Computed values

| compound | case | functional | calculated widest gap near the Fermi level [eV] | calculated gap between filled and empty levels [eV] | net spin moment of the cell [μB] | largest spin moment on one atom [μB] | experimental value |
|---|---|---|---|---|---|---|---|
| γ-Sr$_{2}$GeSe$_{4}$ | substitutional phosphorus impurity at the selenium site (3-fold site), 1 in 16 | HSE06 | 1.286 | 1.286 | 1 | 0.425 | undoped Sr2GeSe4 (Ama2): band gap 2.0 eV (optical) |